compound & symmetry & case & measured & method & remark & result \\
\hline
NaAg2Cu2Fe5Se10 & P222, No. 16 & - & - & HSE06 & - & calculated minimum direct energy gap 1.74 eV; calculated band-gap energy (incl. SOC) 1.63 eV \\
Ge2VO6 & C2/c & - & - & r²SCAN+U & - & net magnetization 0.11 μB per atom \\
MoO(PO4) & P4/n, No. 85 & - & - & r²SCAN+U & the magnetic order is undecided & highest magnetic moment on any atom 0.43 μB; net magnetization 0.14 T; ferromagnetic stabilization energy relative to the lowest competing magnetic order 0.0 meV per magnetic atom \\
SrLa3Mn3AlSi4B12 & P1, No. 1 & - & - & r2SCAN & - & calculated electronic band gap 0.00 eV \\
Cs2NbCrAs4 & Ccce, No. 68 & - & - & r2SCAN & - & formation energy per atom -0.41 eV per atom \\
Bi2HgO6 & P4_2/mnm, No. 136 & - & - & r2SCAN & - & shear modulus of elasticity 45 GPa; Young's modulus of elasticity 122 GPa \\
La3Ru7 & Pnma & - & - & PBEsol & - & volume per atom 18.3 Å3/atom \\
Mn5CoGe2 (122) surface & Amm2, No. 38 & - & - & r2SCAN & - & surface energy per unit area 1.38 J m⁻² \\
YMgCu4 & Cmmm, No. 65 & - & - & the RPA on formation and cohesion (on r²SCAN's orbitals) & - & RPA atomization energy per atom 3.28 eV per atom; E_f (RPA) -0.17 eV per atom \\
MgPd6Ga8 & R-3, No. 148 & - & - & r2SCAN & - & shear modulus of elasticity 44 GPa; Young's modulus of elasticity 119 GPa \\
InGaBiSb & R3m, No. 160 & - & - & r²SCAN+rVV10 & - & incompressibility 45 GPa \\
Rh3Ir2O7 & P3, No. 143 & - & - & r2SCAN & - & incompressibility 215 GPa \\
Ti3Ta2NbMn6Ge5Si & Amm2, No. 38 & - & - & r2SCAN & - & shear modulus of elasticity 89 GPa; Young's modulus of elasticity 221 GPa \\
lanthanum trialuminide (LaAl3) & Cmcm, No. 63 & - & - & r2SCAN & - & volume per atom 22.6 Å3/atom \\
BaCo2NbN3 & P21/c & - & - & HSE06 & - & volume per atom 15.2 Å3/atom \\
Mn3Be3C (111) surface & Fd-3m, No. 227 & - & - & r2SCAN & - & surface energy per unit area 2.09 J m⁻² \\
HfFe3As4 & Pm, No. 6 & - & - & r2SCAN & - & formation energy per atom -0.28 eV per atom \\
Nb2SeO6 & C2/c, No. 15 & - & - & r²SCAN+rVV10 & - & ρ 5.22 g/cm3; energy relative to competing phases 97 meV per atom; cohesive energy (E_coh) 6.02 eV per atom \\
Mo9Si & P-4m2, No. 115 & - & - & r2SCAN & - & formation energy per atom -0.04 eV per atom \\
CuHgPCl & P21/c & - & - & r²SCAN+rVV10 & - & net magnetization 0.00 μB per atom \\
NaCaCuCl4 & Pnma, No. 62 & - & - & r2SCAN & - & ρ 2.63 g/cm3; cohesive energy (E_coh) 3.68 eV per atom \\
Sc2VON2 & P2_1/m, No. 11 & NM calculation & - & r2SCAN & - & calculated electronic band gap 0.00 eV \\
Sb4Te3 & R-3m, No. 166 & - & volume 31.50 Å³/atom (293 K, diffraction) & r²SCAN+rVV10 & - & volume per atom 32.2 Å3/atom \\
BaC & C2/m, No. 12 & - & - & r2SCAN & - & volume per atom 34.7 Å3/atom \\